## Sn3Si2Ge3 (Cm, #8)
PET-MAD-S 1.6 (machine-learned potential) results
formation energy per atom: 0.15 eV per atom

## AgCdSb (F-43m)
PET-OMAD-S (machine-learned potential) results
atomic volume: 23.4 Å³/atom

## Ta3VNb2N6 (P31m)
GGA-PBE results
calculated E_gap: 0.00 eV

## Mg2Zn3O5 (R3m, #160)
GGA-PBE results
isotropic shear modulus μ (Hill approximation): 43.30 GPa
modulus of elasticity (Hill average): 116.2 GPa
elastic constant C11: 201.1 GPa
elastic constant C12: 92.79 GPa

## Ga3AlAs4(11-20) surface (P3m1, #156), 6.0 Å film
HSE06@PBE results
ionization potential (IP): 5.76 eV

## FePtNi(11-20) surface (P3m1, #156), 5.3 Å film
GGA-PBEsol results
net magnetization: 1.31 Bohr magnetons per atom

## Ga2AlAs2Sb (P3m1, #156), neutral native aluminum interstitial (Al_i), 24-atom cell
PBEsol+D3(BJ) results
calculated HOMO-LUMO energy gap ΔEHL: 0.000 eV

## PbSeO3, nanosheet
GGA-PBEsol results
lattice parameter a: 5.878 Å
b-axis length: 6.723 Å
mean nearest-neighbour (NN) spacing: 1.836 Å
vertical distance between the top and bottom atoms: 2.639 Å
average distance between Se and its 3 nearest neighbours: 1.728 Å

## GeBiInSe4, nanosheet
GGA-PBE results
lattice parameter a: 4.051 Å
b-axis length: 7.105 Å
mean nearest-neighbour (NN) spacing: 2.740 Å
vertical distance between the top and bottom atoms: 10.13 Å
average distance between In and its 6 nearest neighbours: 2.839 Å

## WMoSi4 (Cmme, #67)
GGA-PBE results
formation energy per atom: -0.42 eV per atom

## Mg2Zn2S3Te (Amm2, #38)
GGA-PBE results
atomic volume: 24.0 Å³/atom

## BAlAsSb(11-20) surface (P3m1, #156), 7.5 Å film
GGA-PBEsol results
surface energy σ: 0.16 J/m2

## MgZr (R-3m, #166)
optB88-vdW results
calculated E_gap: 0.00 eV

## PbCdSTe(11-20) surface (R3m, #160), 6.4 Å film
RPBE results
electron affinity: 3.08 eV

## CdI2-type MgCl2, nanosheet, 2 layers
PBE+D3(BJ) results
electron affinity: 2.26 eV

## GeSiO4 (C2221, #20), substitutional phosphorus on the oxygen site (P_O) (site 1 of 2), 1 in 16
r²SCAN results
substitution energy E_sub: 5.34 eV

## L10 PdNi
RPBE results
aggregate compressional wave velocity VP: 4.926 km/s
speed of sound (shear waves, polycrystal): 2.532 km/s
Debye temperature from elastic constants: 353.3 K

## Ga2BAs3 (P3m1), (11-20) surface, 3.9 Å film
r²SCAN results
mean nearest-neighbour (NN) spacing: 2.188 Å
distance between the top and bottom atomic planes of the slab: 2.668 Å
shortest interatomic distance: 1.974 Å

## HfZrSe3Te (Pm)
GGA-PBE results
remark: doubtful: it includes the strain energy of another functional's geometry
formation energy per atom: -1.21 eV per atom

## CsBi2 (Fd-3m), Cd substituting for Bi, 1 in 16
PET-MAD-S 1.6 (machine-learned potential) results
substitution energy E_sub: 0.19 eV

## HfZrSi2O8 (I-4m2, #119), substitutional boron on the silicon site (B_Si) (site 2 of 2), 16.7% B
GGA-PBE results
total spin magnetic moment of the cell: 0.999 μ_B
largest atomic spin magnetic moment: 0.178 μ_B

## CuPt-ordered In2SbAs(11-20) surface, 6.7 Å film
PET-MAD-S 1.6 (machine-learned potential) results
surface energy σ: 0.53 J/m2

## ZrTiO4 (C2/m)
AM05 results
calculated direct band gap: 3.379 eV
measured: ZrTiO4 (alloy, Pbcn): band gap = 3.65 eV (diffuse reflectance at room temperature)

## TiMoCo(010) surface (Ima2, #46), 8.8 Å film
r²SCAN results
work function Φ: 3.65 eV